Calculated properties

| compound | space group | system | functional | remark | cell volume per atom [Å3/atom] | experiment |
|---|---|---|---|---|---|---|
| NbCoSi | #216 | - | SevenNet-0 (machine-learned potential) | - | 15.0 | - |
| Ta3NbC2Se4 | Cm | - | r²SCAN+D3(BJ) | - | 17.3 | - |
| GaBNAs | P-6m2 | at 1 GPa | SevenNet-0+D3(BJ) (machine-learned potential) | doubtful: it relaxed to a cell whose proportions differ from the given one's by over 8% | 14.8 | - |
| Ti3Mo | #38 | - | DFT (PBEsol) | - | 16.1 | - |
| PbSnS2 | R-3m | - | HISS | - | 25.4 | - |
| MgScTiCSn | Pmmm | +1.5% uniaxial strain along [010] | DFT (PBEsol) | - | 16.6 | - |
| Rb2Ca2AsSb | P4mm | - | vdW-DF2 | - | 39.9 | - |
| AuCu | #198 | - | HSE12 | - | 15.2 | AuCu (P4/mmm): volume 14.39 Å³/atom (diffraction) |
| Mg2YLu2In | #156 | - | r2SCAN meta-GGA | - | 25.7 | - |
| Ce3GaN | #221 | - | r2SCAN meta-GGA | doubtful | 23.3 | - |
| B8 baria | - | -2% isotropic strain within the (10-10) plane | PET-OMAD-S+D3(BJ) (machine-learned potential) | - | 19.1 | - |
| Cd2Zn2STe2Se | Pm | - | r2SCAN meta-GGA | - | 27.8 | - |
| TiPdAl | P63/mmc | - | DFT (PBEsol) | - | 14.9 | - |
| Pb2CdSn3S6 | #12 | - | DFT (PBEsol) | - | 24.0 | - |
| In3SeS | #10 | - | r2SCAN meta-GGA | - | 26.0 | - |
| HfAuGa | F-43m | +2% biaxial strain in the (001) plane | r2SCAN meta-GGA | - | 20.3 | - |
| RuCu8 | #139 | under 12 GPa | HSE06 hybrid DFT | - | 11.4 | - |
| ScRuGe | #189 | - | DFT (PBEsol) | - | 15.8 | - |
| RbIrF6 (rubidium hexafluoroiridate(V)) | #166 | - | SCAN+rVV10 | doubtful | 15.4 | - |
| stannite Cu2CdSnTe4 | - | uniaxial strain ∥ [100]: +2.25% | r²SCAN+rVV10 | - | 29.9 | - |
| YMoC2 | #194 | - | HSE06 hybrid DFT | - | 12.3 | - |
| Ru3Ni2Al5 | P4/mmm | - | HSE06 hybrid DFT | - | 12.7 | - |
| Sr2MnO2Cl2 | I4/mmm | +0.8% uniaxial strain along [001] | r²SCAN+rVV10 | - | 18.4 | - |
| Pd3CuAg2O6 | #10 | - | HSE06 hybrid DFT | - | 12.9 | - |